Calculated properties

1. Al4O11As2 (R32, no. 155), temperature: 300: Boltzmann equation in r²SCAN+D4 lattice thermal conductivity (κxx + κyy + κzz)/3 at room temperature (r2SCAN, BTE) 11.99 W/mK, lowest directional κL at room temperature (r2SCAN+vdW) 6.56 W/mK, ratio of κL in the most conductive direction to that in the least conductive at room temperature (Boltzmann transport, r²SCAN) 2.24, mean relative phonon linewidth at room temperature (dispersion-corrected r2SCAN) 1.1 %, ratio of coherence conductivity κc to total lattice thermal conductivity κL at room temperature (BTE with the r2SCAN functional) 2.94 %
2. CaGaC3 (P6/mmm), spin-orbit: if heavy: r2SCAN electrical resistivity of a square nanowire 8 nm wide at room temperature (r2SCAN, with any SOC correction) 22.7 μΩ cm
3. (331)-oriented L21 SnPd2Tm surface: r2SCAN WF 3.42 eV
4. lutetium tritelluride (Cmcm, no. 63): r²SCAN+rVV10 density 7.96 g/cm³, formation energy with respect to competing phases 30 meV atom⁻¹, cohesion energy 3.96 eV per atom, density of states at the Fermi level 0.20 per eV per atom
5. Fe3ReSi4 (P4/mmm, no. 123): r2SCAN heat of formation -0.16 eV per atom
6. Fe2CsAs2 (I4/mmm, no. 139): r2SCAN heat of formation -0.41 eV per atom
7. AgCuHgGeTe4 (I-4), temperature: 300, bands: hse06, doping: 20: Boltzmann transport in two models of scattering (r²SCAN's bands fitted to HSE06's, with spin-orbit coupling) two-signed S(300 K) -101 μV K⁻¹
8. gold monosulfide (Cccm, no. 66): r2SCAN K0 14 GPa
9. CdSiP2 (I-42d): QSGW with the vertex Eg (QSGW with vertex corrections) 2.25 eV, smallest direct gap in vertex-corrected quasiparticle self-consistent GW 2.25 eV [expt.: band gap 2.2 eV, smallest direct gap 2.71 eV (chalcopyrite, 90 K, thermoreflectance)]
10. InGePS (P63mc, no. 186): r²SCAN+rVV10 heat of formation -0.31 eV per atom
11. Ga2Ni2CoGe (Amm2, no. 38): r2SCAN atomic volume 13.7 Å³/atom
12. Bi8Te9 (R-3m, no. 166): r²SCAN+rVV10 atomic volume 35.0 Å³/atom [expt.: volume 34.02 Å³/atom (diffraction)]
13. MgI2 (Ibam): HSE06 calculated direct band gap 5.19 eV, density 2.89 g/cm³ [expt.: MgI2 (P-3m1): density 4.43 g/cm³ (298 K)]
14. D022-Ga3Ti: the RPA on formation and cohesion (on r²SCAN's orbitals) cohesive energy in the random-phase approximation 3.58 eV per atom
15. Sn2NiLa (Cmcm, no. 63): r2SCAN K0 83 GPa
16. Pt6PbNaO8 (Pm-3, no. 200): PBEsol heat of formation -0.67 eV per atom
17. Zn3Mg9N8 (P4/mmm, no. 123): r2SCAN modulus of rigidity 31 GPa, tensile modulus 82 GPa
18. GaTlCs2Te4 (I-42m, no. 121): r2SCAN atomic volume 39.8 Å³/atom
19. (3-10)-oriented V6Ni4Bi2Ag3NaO24 surface (P-1, no. 2): r²SCAN+U ionization energy 6.71 eV
20. PdCuO2 (Pmna, no. 53), temperature: 300: Boltzmann equation in PET-OMat, on a structure that the potential relaxed and DFT didn't average phonon thermal conductivity at room temperature from Boltzmann transport with an ML potential 34.85 W/mK, MLIP-BTE lattice thermal conductivity κL in the best-conducting direction at room temperature 38.97 W/mK, smallest principal value of the MLIP-based BTE lattice thermal conductivity tensor at room temperature 29.87 W/mK, ratio of κL along the most conductive direction to that along the least conductive at room temperature (Boltzmann transport, ML interatomic potential) 1.30, average isotopically pure lattice thermal conductivity at room temperature (BTE, machine-learning potential) 36.37 W/mK, MLIP-BTE average phonon linewidth normalized by frequency at room temperature 0.89 %
21. β-Y2Si2O7 (C2/m), temperature: 300: Boltzmann equation in the hybrid HSE06 HSE06-BTE ⟨κl⟩ at room temperature 9.30 W/mK, phonon thermal conductivity κph in the direction where it is lowest, from the Boltzmann equation with HSE06 at room temperature 7.18 W/mK, max/min LTC anisotropy at room temperature (DFT-HSE06 + BTE) 1.60, average phonon broadening relative to mode frequency at room temperature from the BTE with the HSE06 hybrid functional 1.60 %, off-diagonal share of the lattice thermal conductivity at room temperature in an HSE06 BTE calculation 3.06 % [expt.: thermal conductivity 6.3 W/(m K) (polycrystal, 295 K, steady-state thermoreflectance)]
22. Lu3Mg2GaTi2O12 (I41/acd): r2SCAN K0 160 GPa
23. AuPdAgO4 (Pmc21, no. 26): r2SCAN density 7.46 g/cm³, formation energy with respect to competing phases 55 meV atom⁻¹, cohesion energy 3.39 eV per atom
24. CrLi2F4 (C2/m, no. 12): r²SCAN+U density 2.95 g/cm³, formation energy with respect to competing phases 57 meV atom⁻¹